Relaxed structures from a DFT study of interstitial Zn in Ga2O3 (R-3c)

They can include metastable forms, forms that only their symmetry keeps from distorting, and reference structures, such as a clean host or a free molecule. Many lattices were held, and may come from another functional.

A supercell with the defect (32 Ga, 48 O and 1 Zn atoms, charge +2), relaxed in r2SCAN:
81
Lattice="-4.9964 -8.6539 0 -9.9927 0 0 -4.9964 -2.8846 -8.9768" pbc="T T T"
Ga -15.003 -8.644 -8.705
Ga -9.976 -8.646 -8.705
Ga -7.495 -4.345 -8.705
Ga -12.491 -4.326 -8.473
O -14.037 -10.141 -7.962
O -11.754 -8.732 -7.961
O -6.684 -2.758 -7.962
O -16.722 -8.787 -7.85
O -9.242 -7.083 -7.85
O -6.511 -5.763 -7.851
O -9.022 -10.08 -7.835
O -14.24 -7.1 -7.833
O -11.489 -5.774 -7.803
O -14.245 -4.47 -7.801
O -9.212 -4.453 -7.833
O -11.738 -2.734 -7.801
Ga -12.5 -7.208 -7.024
Ga -7.494 -7.212 -7.047
Ga -9.99 -2.894 -7.024
Ga -4.989 -2.878 -7.024
Ga -12.491 -10.095 -6.836
Ga -17.475 -10.094 -6.422
Ga -14.998 -5.761 -6.422
Ga -9.996 -5.782 -6.423
O -10.806 -10.171 -5.652
O -13.271 -8.606 -5.653
O -8.399 -2.865 -5.651
O -15.717 -10.238 -5.589
O -8.222 -8.526 -5.612
O -15.987 -7.187 -5.61
O -10.998 -7.233 -5.588
O -13.247 -5.918 -5.6
O -8.266 -5.929 -5.612
O -10.738 -4.192 -5.6
O -5.762 -4.17 -5.589
O -13.487 -2.878 -5.599
Ga -15.036 -8.617 -4.811
Ga -9.936 -8.633 -4.811
Ga -7.505 -4.389 -4.813
Ga -12.491 -4.328 -4.783
Zn -7.494 -1.443 -4.488
Ga -12.48 -7.151 -4.164
Ga -7.494 -7.212 -4.193
Ga -10.049 -2.907 -4.165
Ga -4.949 -2.923 -4.165
O -6.497 -8.662 -3.377
O -14.223 -7.37 -3.388
O -9.247 -7.348 -3.377
O -11.719 -5.611 -3.364
O -6.738 -5.622 -3.377
O -3.997 -4.353 -3.366
O -8.987 -4.307 -3.389
O -11.762 -3.014 -3.365
O -4.268 -1.302 -3.387
O -11.586 -8.675 -3.326
O -6.714 -2.934 -3.324
O -9.179 -1.369 -3.325
Ga -9.989 -5.758 -2.554
Ga -4.987 -5.779 -2.554
Ga -2.51 -1.446 -2.554
Ga -7.494 -1.445 -2.141
Ga -14.995 -8.662 -1.953
Ga -9.994 -8.645 -1.953
Ga -7.485 -4.332 -1.953
Ga -12.49 -4.328 -1.929
O -8.246 -8.806 -1.175
O -5.74 -7.07 -1.175
O -8.496 -5.765 -1.174
O -10.773 -7.087 -1.144
O -13.474 -5.777 -1.125
O -10.743 -4.457 -1.127
O -5.745 -4.44 -1.143
O -3.263 -2.753 -1.126
O -10.962 -1.46 -1.142
O -13.301 -8.782 -1.015
O -8.23 -2.808 -1.016
O -5.947 -1.399 -1.014
Ga -7.495 -7.214 -0.503
Ga -12.49 -7.195 -0.272
Ga -10.009 -2.894 -0.271
Ga -4.982 -2.896 -0.272

A supercell with the defect (64 Ga, 96 O and 1 Zn atoms, charge +2), relaxed in r2SCAN:
161
Lattice="9.9927 -5.7693 -4.4884 0 11.5386 -4.4884 9.9927 5.7693 4.4884" pbc="T T T"
Ga 10.018 5.75 -7.04
Ga 7.495 7.212 -6.827
Ga 9.994 2.882 -6.435
Ga 12.5 7.211 -6.449
O 9.253 -1.561 -5.615
O 11.739 0.133 -5.606
O 9.008 1.452 -5.602
O 11.738 2.759 -5.613
O 9.237 4.482 -5.6
O 14.225 4.469 -5.618
O 6.59 5.784 -5.644
O 11.492 5.781 -5.606
O 4.259 7.067 -5.6
O 9.182 7.142 -5.644
O 14.231 7.083 -5.613
O 6.711 8.708 -5.644
O 11.751 8.783 -5.617
O 8.987 10.086 -5.6
O 14 10.097 -5.602
Ga 10 0.009 -4.784
Ga 7.497 4.265 -4.804
Ga 12.499 4.326 -4.784
Ga 4.942 8.683 -4.804
Ga 10.045 8.687 -4.803
Ga 14.984 8.652 -4.788
Zn 7.495 7.211 -4.488
Ga 10.013 -2.872 -4.216
Ga 7.498 1.435 -4.192
Ga 12.487 1.446 -4.188
Ga 4.944 5.736 -4.173
Ga 10.048 5.74 -4.173
Ga 14.985 5.78 -4.193
Ga 2.49 10.097 -4.192
Ga 12.496 10.102 -4.193
Ga 17.489 10.073 -4.216
Ga 7.492 10.158 -4.173
O 8.234 -2.965 -3.458
O 18.298 11.659 -3.458
O 10.962 -4.323 -3.363
O 5.758 -1.326 -3.363
O 10.744 -1.312 -3.356
O 8.485 0.011 -3.359
O 13.467 0 -3.366
O 5.761 1.31 -3.363
O 10.751 1.313 -3.363
O 3.264 3.021 -3.374
O 8.254 3.035 -3.371
O 13.246 3.021 -3.374
O 6.002 4.337 -3.377
O 10.984 4.311 -3.36
O 15.971 4.348 -3.362
O 3.238 5.64 -3.36
O 13.24 5.643 -3.374
O 0.758 7.34 -3.363
O 15.747 7.349 -3.371
O 10.731 7.356 -3.377
O 3.498 8.642 -3.371
O 13.473 8.66 -3.363
O 18.473 8.659 -3.355
O 5.752 9.941 -3.377
O 0.765 9.954 -3.359
O 10.733 9.958 -3.371
O 15.757 9.976 -3.363
O 3.251 11.664 -3.363
O 8.263 11.683 -3.359
O 13.235 11.669 -3.359
O 10.975 12.981 -3.363
O 15.727 1.311 -3.331
O 8.278 5.715 -3.332
O 5.807 7.281 -3.332
O 8.399 8.638 -3.332
Ga 7.499 -1.412 -2.551
Ga 14.961 11.526 -2.552
Ga 12.487 -1.445 -2.544
Ga 4.996 2.882 -2.541
Ga 9.997 2.876 -2.528
Ga 14.973 2.912 -2.549
Ga 2.489 7.212 -2.528
Ga 12.494 7.212 -2.541
Ga 17.487 7.217 -2.544
Ga 4.995 11.541 -2.541
Ga 9.998 11.546 -2.528
Ga 7.495 7.212 -2.15
Ga 4.992 0.008 -1.96
Ga 14.984 8.646 -1.96
Ga 9.994 0.003 -1.947
Ga 14.958 -0.001 -1.939
Ga 2.503 4.329 -1.943
Ga 7.491 4.296 -1.936
Ga 12.487 4.329 -1.943
Ga 17.503 4.355 -1.939
Ga 4.972 8.673 -1.937
Ga 10.021 8.666 -1.936
Ga 7.495 12.976 -1.943
Ga 12.488 12.98 -1.947
O 16.721 -0.148 -1.157
O 16.494 2.901 -1.157
O 4.006 -1.426 -1.128
O 6.735 -0.15 -1.117
O 1.743 -0.136 -1.114
O 11.725 -0.136 -1.114
O 4.238 1.571 -1.125
O 9.229 1.574 -1.125
O 14.212 1.582 -1.126
O 1.522 2.884 -1.122
O 6.505 2.873 -1.129
O 11.502 2.888 -1.117
O 4.245 4.197 -1.132
O 9.232 4.211 -1.125
O 14.228 4.203 -1.122
O 11.73 5.905 -1.132
O 16.733 5.905 -1.114
O 4.027 7.208 -1.125
O 14.007 7.211 -1.125
O 11.747 8.524 -1.129
O 16.719 8.509 -1.128
O 9.225 10.216 -1.125
O 14.249 10.235 -1.117
O 6.509 11.533 -1.132
O 11.509 11.532 -1.125
O 9.235 12.844 -1.117
O 6.733 14.547 -1.123
O 11.743 14.55 -1.114
O 9.011 15.844 -1.126
O 6.755 5.849 -1.03
O 9.044 7.252 -1.029
O 6.684 8.533 -1.03
Ga 17.487 1.442 -0.493
Ga 2.503 1.438 -0.3
Ga 7.492 1.45 -0.295
Ga 12.479 1.444 -0.295
Ga 4.977 5.756 -0.272
Ga 10.014 5.758 -0.272
Ga 14.99 5.775 -0.299
Ga 7.493 10.12 -0.272
Ga 12.486 10.09 -0.295
Ga 9.998 14.412 -0.295
Ga 4.989 2.875 0.296
Ga 9.992 2.879 0.3
Ga 14.968 2.895 0.272
Ga 12.503 7.21 0.296
Ga 9.998 11.54 0.3
Ga 7.495 7.211 0.494
O 15.938 1.402 1.03
O 5.981 1.432 1.114
O 8.249 2.749 1.115
O 13.252 2.749 1.133
O 3.25 2.751 1.118
O 5.737 4.445 1.127
O 10.754 4.451 1.123
O 13.48 5.765 1.118
O 10.77 7.072 1.127
O 10.983 10.095 1.115
O 8.256 11.415 1.123
O 8.489 5.752 1.158
O 8.262 8.801 1.157
Ga 7.479 4.299 1.94
Ga 12.496 4.324 1.944
Ga 10.025 8.654 1.94
Ga 10.009 5.742 2.55
O 9.255 7.342 3.331

A supercell with the defect (32 Ga, 48 O and 1 Zn atoms, charge +2), relaxed in HSE06:
81
Lattice="-4.9859 -8.6358 0 -9.9717 0 0 -4.9859 -2.8786 -8.9693" pbc="T T T"
Ga -14.972 -8.625 -8.693
Ga -9.955 -8.628 -8.693
Ga -7.48 -4.336 -8.693
Ga -12.464 -4.317 -8.452
O -14.01 -10.118 -7.954
O -11.728 -8.713 -7.952
O -6.67 -2.754 -7.953
O -9.006 -10.059 -7.829
O -16.687 -8.766 -7.845
O -14.207 -7.086 -7.828
O -9.222 -7.069 -7.844
O -11.468 -5.761 -7.793
O -6.499 -5.75 -7.845
O -14.212 -4.457 -7.792
O -9.193 -4.44 -7.827
O -11.712 -2.731 -7.792
Ga -12.474 -7.193 -7.02
Ga -7.478 -7.197 -7.047
Ga -9.969 -2.888 -7.02
Ga -4.979 -2.871 -7.02
Ga -12.465 -10.074 -6.838
Ga -17.438 -10.073 -6.412
Ga -9.975 -5.769 -6.412
Ga -14.965 -5.748 -6.412
O -15.685 -10.214 -5.583
O -10.785 -10.147 -5.649
O -13.244 -8.59 -5.65
O -8.207 -8.51 -5.608
O -15.951 -7.172 -5.607
O -10.972 -7.217 -5.581
O -13.22 -5.903 -5.593
O -8.25 -5.913 -5.608
O -10.717 -4.184 -5.593
O -5.751 -4.163 -5.582
O -13.457 -2.872 -5.593
O -8.378 -2.858 -5.648
Ga -15.004 -8.598 -4.812
Ga -9.914 -8.615 -4.812
Ga -7.49 -4.379 -4.814
Ga -12.465 -4.319 -4.78
Zn -7.478 -1.44 -4.484
Ga -7.478 -7.196 -4.188
Ga -12.453 -7.136 -4.155
Ga -10.029 -2.9 -4.156
Ga -4.939 -2.917 -4.156
O -6.486 -8.643 -3.375
O -14.192 -7.352 -3.386
O -9.226 -7.331 -3.375
O -11.693 -5.602 -3.36
O -6.723 -5.612 -3.375
O -8.971 -4.297 -3.387
O -3.992 -4.343 -3.361
O -11.736 -3.005 -3.36
O -4.257 -1.301 -3.386
O -11.564 -8.656 -3.32
O -6.698 -2.925 -3.318
O -9.158 -1.368 -3.32
Ga -4.977 -5.766 -2.556
Ga -9.967 -5.746 -2.556
Ga -2.505 -1.442 -2.556
Ga -7.478 -1.441 -2.13
Ga -14.964 -8.643 -1.949
Ga -9.974 -8.627 -1.949
Ga -12.464 -4.318 -1.922
Ga -7.469 -4.322 -1.949
O -8.23 -8.784 -1.176
O -5.73 -7.058 -1.176
O -8.475 -5.753 -1.175
O -10.75 -7.075 -1.141
O -13.444 -5.764 -1.123
O -10.721 -4.446 -1.124
O -5.735 -4.429 -1.141
O -3.256 -2.749 -1.124
O -10.937 -1.455 -1.14
O -13.273 -8.761 -1.015
O -8.215 -2.802 -1.016
O -5.933 -1.397 -1.014
Ga -7.479 -7.198 -0.516
Ga -12.462 -7.179 -0.275
Ga -9.988 -2.887 -0.275
Ga -4.971 -2.89 -0.275

A supercell with the defect (32 Ga, 48 O and 1 Zn atoms, charge +2), relaxed in PBEsol:
81
Lattice="-5.0039 -8.667 0 -10.0078 0 0 -5.0039 -2.889 -8.9679" pbc="T T T"
Ga -15.026 -8.656 -8.688
Ga -9.991 -8.659 -8.688
Ga -7.507 -4.351 -8.688
Ga -12.509 -4.332 -8.447
O -14.058 -10.159 -7.959
O -11.774 -8.743 -7.956
O -6.692 -2.76 -7.957
O -9.034 -10.094 -7.826
O -16.748 -8.801 -7.842
O -14.263 -7.108 -7.824
O -9.258 -7.091 -7.841
O -11.503 -5.783 -7.795
O -6.519 -5.771 -7.843
O -14.267 -4.478 -7.793
O -9.226 -4.46 -7.824
O -11.758 -2.734 -7.793
Ga -12.518 -7.217 -7.023
Ga -7.506 -7.223 -7.049
Ga -10.007 -2.899 -7.023
Ga -4.996 -2.883 -7.023
Ga -12.51 -10.109 -6.834
Ga -17.502 -10.108 -6.406
Ga -15.021 -5.771 -6.406
Ga -10.009 -5.79 -6.406
O -15.74 -10.256 -5.584
O -10.818 -10.189 -5.646
O -13.292 -8.615 -5.647
O -8.235 -8.536 -5.606
O -16.014 -7.199 -5.604
O -11.016 -7.242 -5.582
O -13.266 -5.928 -5.595
O -8.275 -5.939 -5.607
O -10.754 -4.197 -5.595
O -5.769 -4.175 -5.583
O -13.509 -2.882 -5.593
O -8.415 -2.871 -5.645
Ga -15.058 -8.632 -4.813
Ga -9.953 -8.645 -4.813
Ga -7.515 -4.393 -4.815
Ga -12.51 -4.334 -4.785
Zn -7.506 -1.445 -4.483
Ga -12.5 -7.163 -4.152
Ga -7.505 -7.222 -4.182
Ga -10.062 -2.911 -4.154
Ga -4.957 -2.924 -4.154
O -6.506 -8.675 -3.374
O -14.246 -7.382 -3.383
O -9.261 -7.36 -3.372
O -11.74 -5.618 -3.36
O -6.749 -5.629 -3.372
O -4.001 -4.358 -3.363
O -8.999 -4.314 -3.385
O -11.779 -3.021 -3.361
O -4.275 -1.301 -3.383
O -11.6 -8.685 -3.322
O -6.723 -2.942 -3.319
O -9.197 -1.368 -3.321
Ga -10.005 -5.766 -2.561
Ga -4.994 -5.786 -2.561
Ga -2.513 -1.449 -2.561
Ga -7.505 -1.447 -2.132
Ga -15.019 -8.673 -1.944
Ga -10.008 -8.658 -1.944
Ga -12.509 -4.334 -1.918
Ga -7.496 -4.34 -1.944
O -8.257 -8.822 -1.174
O -5.748 -7.078 -1.174
O -8.512 -5.774 -1.172
O -10.788 -7.097 -1.143
O -13.496 -5.785 -1.124
O -10.757 -4.465 -1.125
O -5.752 -4.448 -1.143
O -3.267 -2.756 -1.125
O -10.981 -1.462 -1.141
O -13.323 -8.797 -1.009
O -8.241 -2.813 -1.011
O -5.956 -1.398 -1.008
Ga -7.506 -7.225 -0.52
Ga -12.508 -7.205 -0.279
Ga -10.024 -2.897 -0.279
Ga -4.989 -2.901 -0.279
